Calculated properties

Within DFT-r2SCAN, orthorhombic BaAg2In5 (Immm) is found to have a magnetic moment of 0.00 μB per atom. orthorhombic Cs2ZrO3 (Cmcm) was studied in DFT-r2SCAN, where its magnetic moment equals 0.00 μB per atom. Within HSEsol, hexagonal ScAlCO (P63mc) is found to have a magnetic moment of 0.00 μB per atom. Zr4Zn2In5 (P2/m) was studied in DFT-r2SCAN, where its magnetic moment equals 0.00 μB per atom. Within r2SCAN+rVV10, orthorhombic MgGeN2 (Pna21) is found to have a magnetic moment of 0.00 μB per atom. orthorhombic CaZn2Al4 (Cmmm) was studied in DFT-r2SCAN, where its magnetic moment equals 0.00 μB per atom. Within DFT-r2SCAN, rhombohedral La2Rh (R-3m) (remark: the magnetic order is undecided) is found to have a magnetic moment of 0.14 μB per atom. Within DFT-r2SCAN, Mg2ZnAs2 (P3m1) is found to have a magnetic moment of 0.00 μB per atom. Within DFT-r2SCAN, ThGe (Fm-3m) is found to have a magnetic moment of 0.00 μB per atom. Within DFT-r2SCAN, orthorhombic RbOCN (Ima2) is found to have a magnetic moment of 0.00 μB per atom. Within DFT-r2SCAN, monoclinic LaB3O6 (P21/c) is found to have a magnetic moment of 0.00 μB per atom. ZnO (F-43m) was studied in DFT-r2SCAN, where its magnetic moment equals 0.00 μB per atom. Experiment gives ZnO (P63mc) a saturation moment per atom of 0.0045 μB (298 K, defect-induced, 480 nm sputtered oxygen-tuned film; thicker films diamagnetic, SQUID magnetometry). Within DFT-r2SCAN, zircon-type TaBO4 is found to have a magnetic moment of 0.00 μB per atom. Within r2SCAN+rVV10, SrAs2O6 (P-31m) is found to have a magnetic moment of 0.00 μB per atom. cubic Fe2MnGe (Fm-3m) was studied in revTPSS, where its magnetic moment equals 0.00 μB per atom. In experiments on Fe2MnGe (alloy, P63/mmc), the saturation moment per atom is 1.375 μB (saturation magnetization). tetragonal Sr4Bi2O (I4mm) was studied in r2SCAN+rVV10, where its magnetic moment equals 0.00 μB per atom. rhombohedral Sc3Te4 (R3m) was studied in r2SCAN+rVV10, where its magnetic moment equals 0.00 μB per atom. Within DFT-r2SCAN, hexagonal Hf5GaSn3 (P63/mcm) is found to have a magnetic moment of 0.00 μB per atom. tetragonal MgMn2O4 (I41/amd) was studied in r2SCAN+rVV10, where its magnetic moment equals 0.00 μB per atom. Experimentally, MgMn2O4 (phase not stated) has a saturation moment per atom of 0.029 μB (4.2 K, approximate). Within DFT-r2SCAN, Cu2MoO5 (C2/m) is found to have a magnetic moment of 0.00 μB per atom. Within DFT-r2SCAN, In2Si2O7 (C2/m) is found to have a magnetic moment of 0.00 μB per atom. Within r2SCAN+rVV10, TaNb2VTe8 (C2/m) is found to have a magnetic moment of 0.00 μB per atom. Within DFT-r2SCAN, tetragonal Ag2InGaS4 (I-4) is found to have a magnetic moment of 0.00 μB per atom. Within DFT-r2SCAN, Fe5Ni6Ge (Immm) is found to have a magnetic moment of 1.50 μB per atom.